With r2SCAN meta-GGA, we obtain for Mo4W3Nb2 [P-3m1, no. 164] a volume per atom of 16 Å³ per atom.
Calculations on Zr3Pt3ZnAl2 [Amm2] with DFT (PBEsol) yield a volume per atom of 17 Å³ per atom.
Calculations on lanthanum orthotantalate [C2/c, no. 15] with MACE-MPA-0+D3(BJ) (machine-learned potential) yield a volume per atom of 14 Å³ per atom. When LaTaO4 (Cmc21) is measured, the volume is 13.63 Å³/atom (diffraction).
Calculations on Co2TiZr2Si3 [Cmc21, no. 36] with DFT (PBEsol) yield a volume per atom of 15 Å³ per atom.
With MACE-MPA-0 (machine-learned potential), we obtain for Al4Pd3Mn [P4/mmm, no. 123] a volume per atom of 14 Å³ per atom.
With SevenNet-l3i5 (machine-learned potential), we obtain for CsClF6 [R-3, no. 148] a volume per atom of 19 Å³ per atom.
Calculations on ScLuS2Br2 [Pmm2, no. 25] with MACE-MPA-0+D3(BJ) (machine-learned potential) yield a volume per atom of 27 Å³ per atom.
With r2SCAN+rVV10, we obtain for Ti3NiAg2Al15 [Cm] a volume per atom of 16 Å³ per atom.